DFT results

We ran HSE on Pb2PtO4 (space group #55) and found that its theoretical band gap is 1.40 eV. We ran HSEsol on Cd3BeTe4 (space group #215) and found that its E_f is -0.50 eV atom⁻¹. We ran r²SCAN+rVV10 on NaSn4Se8 (space group #164) and found that its E_f is -0.54 eV atom⁻¹. We ran HSE on α-BaZn2As2 (space group #62) and found that its theoretical band gap is 0.72 eV. When BaZn2As2 (tetragonal ThCr2Si2-type (beta), I4/mmm) is measured, the band gap is 0.23 eV (ceramic, four-probe dc conductivity). We ran HSE on Ca3PbS4 (space group #47) and found that its theoretical band gap is 2.59 eV. We ran r²SCAN on ThAl4C4 (space group #87) and found that its V/N is 12.5 Å3/atom. When D022 hafnium trialuminide is calculated with r²SCAN, the V/N is 17.0 Å3/atom. We ran r²SCAN on the (103) facet of TiTcSn4 (space group #140) and found that its γ_surf is 1.01 J/m^2. When Ag2ZrTe3 (space group #12) is calculated with HSE, the theoretical minimum direct band gap is 1.15 eV and the theoretical E_gap with SO coupling is 0.85 eV. When SnP4O12 (space group #60) is calculated with PBE0, the E_g (PBE0) is 6.46 eV. We ran the Boltzmann equation for a metal (on r²SCAN's electron-phonon coupling, with PBEsol's spin-orbit correction) on Re7B3 (space group #186) and found that its electronic mean free path ℓ at T = 300 K from r²SCAN, with any spin–orbit coupling correction included is 1.8 nm, its intrinsic (phonon-limited) resistivity ρ at 300 K is 101.18 μΩ cm, its r2SCAN square-wire resistivity ρ (w = 8 nm, T = 300 K, any SOC correction included) is 116.5 μΩ cm, its τ_Drude (300 K, r2SCAN, SOC-corrected where applicable) is 6.0 fs, its maximum-to-minimum directional resistivity ratio from r2SCAN with any spin-orbit coupling correction is 1.10 and its ρ_ph(300 K) along the best-conducting direction (r2SCAN, SOC-corrected where applicable) is 98.17 μΩ cm. When Sc5Ni2 (space group #15) is calculated with r²SCAN, the spread of SC gap Δ(k) over the FS, r2SCAN is 23 %, the clean-limit coherence length (r2SCAN) is 29 nm, the r2SCAN London penetration depth λ_L in the clean limit is 144 nm, the λ × mean-squared phonon energy is 205 meV² and the ω_log (r2SCAN) is 14.0 meV. When herzenbergite (tin(II) sulfide) is calculated with optB86b-vdW, the V/N is 24.4 Å3/atom. When SnS (Pnma) is measured, the volume is 24.31 Å³/atom (diffraction). We ran HSE on Dy2(SeO4)3 (space group #60) and found that its static dielectric constant is 6.3. We ran r²SCAN on MgNbPd6 (space group P4/mmm) and found that its E_f is -0.52 eV atom⁻¹. We ran r²SCAN on Ti2MoTl (space group #123) and found that its calculated density is 9.32 g/cm³, its formation energy with respect to competing phases is -50 meV/atom, its cohesion energy is 4.41 eV atom⁻¹ and its DOS at the Fermi level is 0.42 per eV per atom. When the (131) surface of ScHf5Si4 (space group Amm2) is calculated with r²SCAN, the γ_surf is 1.98 J/m^2. We ran AMSET without the carriers' screening of phonons (r²SCAN's bands fitted to HSE06's, with spin-orbit coupling) on KSi (potassium monosilicide) (space group #142) and found that its POP share of the total hole scattering rate at 600 K (pure crystal) is 97 %, its p-type power factor anisotropy at 600 K (AMSET, best-axis peak over worst-axis value at the same doping) is 1.7, its p-type PF_max (AMSET, best axis, 600 K) is 1.5 μW/(cm K²), its AMSET-predicted p-type electrical conductivity at a carrier density of 10¹⁹ cm⁻³ and T = 600 K is 2 S/cm and its hole drift mobility μ computed using AMSET at a carrier density of 10¹⁹ cm⁻³ and 600 K is 1 cm²/Vs. When Cu2CdSiSe4 (space group #121) is calculated with r²SCAN, the K_0 is 67 GPa. We ran r²SCAN on the (10-2) surface of Rb2BaO2 (space group P21/c) and found that its γ_surf is 0.32 J/m^2. When Cu2InAlSe3S (space group P1) is calculated with HSE, the theoretical band gap is 1.60 eV. We ran r²SCAN on AuCu3-type PuPd3 (space group #221) and found that its E_f is -0.71 eV atom⁻¹. We ran r²SCAN on perovskite NaSbO3 (space group Pnma) and found that its E_f is -1.74 eV atom⁻¹. When Ba3Yb2O5Te (space group #123) is calculated with r²SCAN, the K_0 is 73 GPa. We ran r²SCAN, intrinsic part, bands filled at 300 K on HfNb2Mo (space group #225) and found that its spin-Hall conductivity (SHC) at the r²SCAN level is -95 ħ/e S/cm and its r²SCAN intrinsic SHC for a spin current polarized along its flow direction is 0 ħ/e S/cm. When Ca3Rh2Bi3 (space group #123) is calculated with Meep, on r²SCAN+rVV10, the image contrast of the mask's dense lines is 93.5 % and the two-pitch best-focus delta of the mask is 8.1 nm. We ran r²SCAN on the (11-20) facet of Sr4HfO6 (space group #167) and found that its γ_surf is 0.86 J/m^2. We ran r²SCAN+rVV10 on the (211) facet of K3SbSe3 (space group #198) and found that its γ_surf is 0.38 J/m^2. When ScTiB4 (space group #191) is calculated with r²SCAN+rVV10, the hyperbolic window width ΔE is 0.00 eV, the metric chroma (C*) is 3, the L* is 74, the colour coordinate a* is -1, the b* is -3 and the minimum plasma frequency over polarization directions is 5.14 eV. We ran isotropic Eliashberg theory in r²SCAN on LaRuSi (space group #129) and found that its isotropic Eliashberg T_c (r2SCAN) is 0.9 K. When CrO3 (chromium(VI) oxide) (space group #40) is calculated with HSE06+D3, the V/N is 14.2 Å3/atom. As measured, CrO3 (Ama2) has a volume of 14.71 Å³/atom (diffraction). When Cs2TlMoF6 (space group #225) is calculated with r²SCAN+U (remark: the magnetic order is undecided), the magnetization is 0.17 T and the energy of the lowest non-ferromagnetic order relative to the ferromagnetic state is 0.0 meV per magnetic atom.